* BN (F-43m), Pt substituting for B, 1 in 27: HSE calculated largest energy gap near the Fermi level 1.800 eV, calculated HOMO-LUMO energy gap ΔE$_{HL}$ 1.052 eV, total spin magnetic moment of the cell 3 Bohr magnetons [measured: undoped BN (zinc blende, F-43m): band gap 6.2 eV (soft x-ray emission spectroscopy)]
* Al$_{3}$InAs$_{3}$Sb (R3m), neutral arsenic antisite on the antimony site, 32-atom host supercell: HSE calculated largest energy gap near the Fermi level 1.243 eV, calculated HOMO-LUMO energy gap ΔE$_{HL}$ 1.243 eV
* post-perovskite magnesium metagermanate, silicon substituting for magnesium, sublattice concentration 1/6: DD-r2SCANH calculated largest energy gap near the Fermi level 2.981 eV, calculated HOMO-LUMO energy gap ΔE$_{HL}$ 2.634 eV [measured: undoped MgGeO3 (Pbca): optical gap 5.68 eV (polycrystal, 295 K, diffuse reflectance)]
* MgLa2GeO6 (R-3), Hf substituting for Mg, 1 in 4: HSE (remark: doubtful: the moment doesn't fit the electron count, so bands are partly filled on this k-mesh) calculated largest energy gap near the Fermi level 4.600 eV, calculated HOMO-LUMO energy gap ΔE$_{HL}$ 0.000 eV, total spin magnetic moment of the cell 1.5 Bohr magnetons, maximum local spin moment 0.645 Bohr magnetons